compound; space group; case; functional; average volume per atom [Å^3/atom]; experiment
Sc4AsSe4; C2/m; -; HSEsol; 21.6; -
CaCdO2; P4/nmm; -; DFT-PBEsol; 13.2; -
CO₂ (carbon dioxide); Pa3̄; pressurized to 4 GPa; SevenNet-l3i5+D3(BJ) (machine-learned potential); 10.3; CO2 (Pa-3) at ambient pressure: volume = 14.82 Å³/atom (150 K, diffraction)
PbWS2Se2; P-3m1; -; rev-vdW-DF2; 22.2; -